Calculated properties

| compound | symmetry | system | functional | heat of formation [eV/atom] | experiment |
|---|---|---|---|---|---|
| BeCr₂O₄ | Pnma | - | r2SCAN+U | -2.6 | - |
| Nb₂MoGa | P4₂/mmc | - | r2SCAN meta-GGA | -0.2 | - |
| Zr₄TiSnO₁₂ | P2₁ | - | r2SCAN meta-GGA | -3.3 | - |
| rock-salt CoO | - | - | r2SCAN+U | -1.2 | formation enthalpy = -239.3 kJ/mol (cubic, 298 K) |
| SnGe2Te3 | P3m1 | - | HSEsol | -0.1 | - |
| Al₂TaN₃ | P3m1 | - | r2SCAN meta-GGA | -1.3 | - |
| LaRu2Ga2B | P4/mmm | - | r2SCAN meta-GGA | -0.7 | - |
| Hg5Zn7S12 | C2 | - | r2SCANh | -0.7 | - |
| Li₄Cu₂O | P4/nmm | - | r2SCAN meta-GGA | -0.8 | - |
| AgPa₃N₄S₂ | R3m | - | HSE06 hybrid DFT | -1.7 | - |
| Be₅H₂Se₄ | I-4 | - | r2SCAN meta-GGA | -0.6 | - |
| TeO₂ | Pca2₁ | - | r2SCAN+D4 | -1.0 | TeO2 (P43212): formation enthalpy = -322.7 kJ/mol (298.15 K) |
| BiIn₂Se₄ | Imma | - | r2SCAN+rVV10 | -0.5 | - |
| PbSb₄Te₄ | P-3m1 | - | r2SCAN meta-GGA | -0.2 | - |
| Hf₃ZrO₈ | P1 | - | r2SCAN meta-GGA | -3.8 | - |
| Ba₃MgTe₂S₃ | P6₃/m | - | r2SCAN+rVV10 | -1.9 | - |
| CaNbO₂N | Pmc2₁ | - | r2SCAN meta-GGA | -2.5 | - |
| Li₂SrTiSe₄ | I-42m | - | r2SCAN meta-GGA | -1.6 | - |
| Li₂CaYPd₂SnSb | P-4m2 | - | r2SCAN+rVV10 | -0.8 | - |
| GaCrVO₄Cl | P-1 | - | r2SCAN+U | -2.2 | - |
| Sc3Al8Ge | Pmmm | - | r2SCAN meta-GGA | -0.5 | - |
| HgB₂Se₂ | R-3m | - | HSE06+D3 | -0.2 | - |
| Be₂GaN | P6₃/mmc | - | r2SCAN meta-GGA | -0.4 | - |
| KZn4As2P | R-3m | - | r2SCAN+rVV10 | -0.4 | - |
| Cd₄Se₃S | I-42m | - | r2SCAN meta-GGA | -0.8 | - |
| Ti₃MnCo₄Sn₃Sb | P-43m | - | r2SCAN meta-GGA | -0.3 | - |
| B₂SeS | P2₁3 | - | HSE06 hybrid DFT | 0.5 | - |
| Sr₄Dy₂NiAl₂O₁₁ | C2/m | non-spin-polarized | r2SCAN meta-GGA | -3.2 | - |
| monoclinic Sr₂SiO₄ | - | - | r2SCAN meta-GGA | -3.3 | formation enthalpy = -3.448 eV/atom (monoclinic) |
| alpha-MoO3 | Pnma | - | r2SCAN+rVV10 | -2.1 | formation enthalpy = -180.3 kcal/mol, or -1.955 eV/atom (orthorhombic MoO3 type, 298 K) |
| PrNiPbH₂ | P6₃/mmc | - | r2SCAN meta-GGA | -0.5 | - |
| MoOs₃Al₂ | P-3m1 | - | r2SCAN+rVV10 | -0.3 | - |